At the DD-r2SCANH level, Cs2HgPbSe4 in I-4 shows a theoretical lowest direct band-gap energy E_dir of 1.451 eV. At the GGA-PBEsol level, KPN2 in #227 shows a theoretical lowest direct band-gap energy E_dir of 2.389 eV. At the HSE03 level, CaGa2O4 in #227 shows a theoretical lowest direct band-gap energy E_dir of 4.339 eV. According to HSE06+D3(BJ), Cu2Bi2O2SSe in P4mm (+2.4% uniaxial strain along [001], other dimensions held) has a theoretical lowest direct band-gap energy E_dir of 1.614 eV, an E(ε) − E(0) of 3.350 meV per atom and a stress along the uniaxial loading direction (positive for tension) of 2.789 GPa. Experimentally, unstrained BiCuOS0.5Se0.5 (alloy, P4/nmm) has a band gap of 0.89 eV (infrared diffuse reflectance).